Simulation summary

- orthorhombic PbSnS₂(010) surface in Amm2, 8.2 Å slab: HSE06@PBE CBM depth below vacuum 3.85 eV
- β-Ga₂O₃(100) surface in C2/m, 12.1 Å slab: RPBE CBM depth below vacuum 4.72 eV [lab value: electron affinity 4 eV (single crystal, (100) face, photoemission spectroscopy)]
- Cd2AsCl in P3m1, (11-20) surface, 4.5 Å film: DFT (PBE) CBM depth below vacuum 3.74 eV
- Ge2Sb2Se5 in P-3m1, sheet, 2 layers: DFT-LDA CBM depth below vacuum 4.98 eV
- trigonal Y₂O₂S(112̄0) surface, 5.7 Å slab: HSE06@PBE CBM depth below vacuum 1.79 eV
- monoclinic Pb₃CdTe₄(100) surface in C2/m, 7.3 Å slab: DFT (PBE) CBM depth below vacuum 3.90 eV
- stishovite (SiO2) in P42/mnm, (001) surface, 4.0 Å film: HSE06@PBE CBM depth below vacuum 4.60 eV [lab value: SiO2 (amorphous): electron affinity 0.9 eV (300 K, approximate)]
- marcasite-type OsP₂(010) surface, 11.8 Å slab: DFT-LDA CBM depth below vacuum 5.05 eV
- zinc-blende GaSb in F-43m, (110) surface, 4.4 Å film: DFT (PBE) CBM depth below vacuum 3.90 eV [lab value: electron affinity 4.06 eV (single crystal, (110) face, photoelectric threshold minus gap)]
- tetragonal Ga₂AlP₃(100) surface in I4̄m2, 5.8 Å slab: PBE+D3(BJ) CBM depth below vacuum 5.11 eV
- orthorhombic ordered Na₂Zn₀.₅Cd₀.₅S₂(001) surface in I222, 16.3 Å slab: r2SCAN meta-GGA CBM depth below vacuum 2.32 eV
- rhombohedral BiSbSe₂Te in R3m, 2D slab, 3 monolayers: optB88-vdW CBM depth below vacuum 4.93 eV
- orthorhombic SiMoN₂H₄ in Amm2, 2D slab, number of layers: 1: rev-vdW-DF2 CBM depth below vacuum 4.71 eV
- rhombohedral Y₃AlN₄(112̄0) surface in R3̄m, 6.7 Å slab: r2SCAN meta-GGA CBM depth below vacuum 1.71 eV
- HfSnO4 in P21/m, (010) surface, 7.0 Å film: r2SCAN meta-GGA CBM depth below vacuum 4.14 eV
- Li2AgBr3 in C2/m, (010) surface, 12.0 Å film: DFT (PBE) CBM depth below vacuum 3.37 eV
- rhombohedral perovskite CsGeCl₃(112̄0) surface, 3.9 Å slab: r2SCAN meta-GGA CBM depth below vacuum 1.99 eV
- rhombohedral ordered Si₀.₅Ge₀.₂₅Sn₀.₂₅(112̄0) surface in R3m, film thickness: 6.2 Å, termination: H: DFT (PBEsol) CBM depth below vacuum 3.42 eV
- Ga2AsP in Cm, (010) surface, 17.6 Å film: DFT (PBEsol) CBM depth below vacuum 3.92 eV
- monoclinic ZrSn₂PtSe₈ in P2/m, 2D slab, 2 monolayers: r2SCAN+D3(BJ) CBM depth below vacuum 5.43 eV
- 2H-WSSe, 2D slab, 3 monolayers: r2SCAN+D3(BJ) (remark: doubtful) CBM depth below vacuum 3.42 eV
- Hg5S3Te2 in R3m, (11-20) surface, 8.8 Å film: DFT (PBE) CBM depth below vacuum 4.38 eV
- diamond-cubic Ge in Fd-3m, (111) surface, 13.1 Å film, hydrogen-capped: r2SCAN meta-GGA CBM depth below vacuum 3.92 eV
- GeSiO4 in Cmmm, (100) surface, 6.1 Å film: r2SCAN meta-GGA CBM depth below vacuum 4.46 eV
- CdTe(110) surface, 7.0 Å slab: r2SCAN+D4 CBM depth below vacuum 3.56 eV [lab value: CdTe (cubic, F-43m): electron affinity 4.28 eV]
- orthorhombic-I HfO2 in Pbca, (001) surface, 15.1 Å film: DFT (PBEsol) CBM depth below vacuum 3.86 eV [lab value: HfO2 (phase not stated): electron affinity 2.7 eV]
- trigonal Al₆SbP₂As₃(101̄0) surface in P31m, 12.0 Å slab: PW91 CBM depth below vacuum 3.87 eV
- tetragonal In₂GaP₃(100) surface in I4̄m2, 4.0 Å slab: RPBE CBM depth below vacuum 3.66 eV
- monoclinic ordered H₂Cd₀.₅Zn₀.₅O₂ in P2/m, 2D slab, 2 monolayers: r2SCAN+D3(BJ) CBM depth below vacuum 1.52 eV
- ilmenite-type ZnTiO₃(0001) surface in R3̄, 13.8 Å slab: r2SCAN meta-GGA CBM depth below vacuum 3.05 eV
- SnPtS2Se2 in Pm, sheet, 1 layer: rev-vdW-DF2 (remark: doubtful) CBM depth below vacuum 4.77 eV
- Mo₃Te₂Se₄, 2D slab: r2SCAN meta-GGA CBM depth below vacuum 3.70 eV